NaCl-type LiI; PBE (remark: without LO-TO splitting); highest optical phonon frequency at Γ 118 1/cm; vs expt.: LiI (Fm-3m): highest zone-centre phonon 144 cm⁻¹ (film, far-infrared transmission)
ordered Ga₀.₅Al₀.₅Sb [Cm, no. 8], strained +1.12% in shear between [100] and [010]; r2SCAN; average nearest-neighbor distance 2.802 angstrom; shortest center-to-vertex distance in the Sb coordination polyhedron 2.784 angstrom; maximum first-shell bond length around antimony 3.488 angstrom
Nb6InSn [Pm-3]; PET-OMat-S (machine-learned potential); lowest ω_opt(Γ) (< 0 if imaginary) 65.49 1/cm
LiRhNiBi [F-43m, no. 216]; PBE; D(E) averaged from about 0.2 eV below to about 0.2 eV above E_F 0.869 states/eV per atom; mean Fermi speed 3.490 10⁵ m/s
LiCaCu₄ [Cmmm, no. 65], biaxially strained by +0.5% in the (100) plane; MACE-MPA-0 (machine-learned potential); V/N 16.2 Å³ per atom
PdPtSi [P-62m, no. 189], fixed PdNiSi cell; PBEsol; D(E) averaged from about 0.2 eV below to about 0.2 eV above E_F 0.149 states/eV per atom
CeAgCuGe2 [I-4m2], -0.5% biaxial strain in the (001) plane; PBE; largest local magnetic moment (spin contribution) 0.653 μB; E(ε) − E(0) 0.366 meV per atom; half-trace of the in-plane stress tensor (compression negative) -0.656 GPa
stannite Cu₂MnSnS₄ [I-42m, no. 121]; HSEsol; total magnetic moment per atom 0.62 μB/atom; vs expt.: saturation moment per atom 0.5875 μB (in a saturating field, 1.4 K, vibrating-sample magnetometry)
Mn₂P₃O₁₀ [P2₁/m, no. 11]; PBE+U; a-axis lattice constant 4.772 angstrom; b-axis lattice constant 8.653 angstrom; c-axis lattice parameter 9.124 angstrom; ∠(a, c) of the conventional cell 100.0 degrees
Mo₂SSe₂Te [P3m1, no. 156], P3m1 configuration, 27% heteroatomic pairs; MACE-MPA-0+D3(BJ) (machine-learned potential); V/N 20.6 Å³ per atom
ordered CdS₀.₅Se₀.₅ [R3m, no. 160]; LDA; lowest ω_opt(Γ) (< 0 if imaginary) 35.23 1/cm
Hg₃Zn₃S₅Se [P3m1, no. 156], +2% (0001) biaxial strain, out-of-plane dimension fixed; Stillinger-Weber (force field); E(ε) − E(0) 9.849 meV per atom; half-trace of the in-plane stress tensor (compression negative) 3.384 GPa
hexagonal WC [P-6m2, no. 187], under an applied pressure of 12 GPa; BLYP; D(E) averaged from about 0.2 eV below to about 0.2 eV above E_F 0.154 states/eV per atom; mean Fermi speed 5.276 10⁵ m/s; directionally averaged bare plasma frequency 3.289 eV; free-carrier plasma energy in the ab plane 3.360 eV; unscreened plasma frequency along c 3.143 eV; ρ_0λ averaged over transport directions 24.73 10⁻¹⁶ Ω m²
BaMnSb₂ [I4/mmm, no. 139]; PET-OMat-S (machine-learned potential); V/N 30.5 Å³ per atom; vs expt.: volume 31.22 Å³/atom (diffraction)
SnGa2O4 [Ama2], +4.5% shear strain between [001] and [100]; PBEsol; average nearest-neighbor distance 1.884 angstrom; shortest center-to-vertex distance in the Sn coordination polyhedron 2.131 angstrom; maximum first-shell bond length around tin 2.256 angstrom
ordered Ta₀.₅Nb₀.₅P [Imm2, no. 44], +1% axial strain in the [100] direction; PBEsol (remark: doubtful: the k-mesh, or the interpolation on it, may be too coarse; without LO-TO splitting); highest optical phonon frequency at Γ 399 1/cm
Co₁₀NiCu [P3m1, no. 156]; MACE-MPA-0 (machine-learned potential); V/N 11.0 Å³ per atom
Nd5Mn14B10 [Fmmm]; PBE; a-axis lattice constant 5.292 angstrom; b-axis lattice constant 9.335 angstrom; c-axis lattice parameter 29.31 angstrom
AlNb₄VN₆ [P3m1, no. 156]; MACE-MPA-0 (machine-learned potential); G_H 96.17 GPa; Young's modulus (Voigt–Reuss–Hill average) 258.7 GPa; C11 394.7 GPa; C12 200.6 GPa; C13 237.2 GPa; C33 361.8 GPa
Mn₂V₄O₁₃ [Fmmm, no. 69]; PBE+U; a-axis lattice constant 3.707 angstrom; b-axis lattice constant 11.72 angstrom; c-axis lattice parameter 23.31 angstrom
GaAl₂NAs₂ [P3m1, no. 156]; PBE; lowest ω_opt(Γ) (< 0 if imaginary) 59.45 1/cm
Zr2V [P-6m2], on the lattice of Ti2V; PBEsol; average nearest-neighbor distance 2.605 angstrom; average first-shell bond length around the Zr site 2.822 angstrom
Cd₃Ga₅ [Pmm2, no. 25]; revPBE+D3 (remark: doubtful: it includes the strain energy of another functional's geometry); formation energy from the elements -0.01 eV per atom
Na₁₀EuCd₁₂ [I-43m, no. 217]; PBE+U; formation energy from the elements -0.07 eV per atom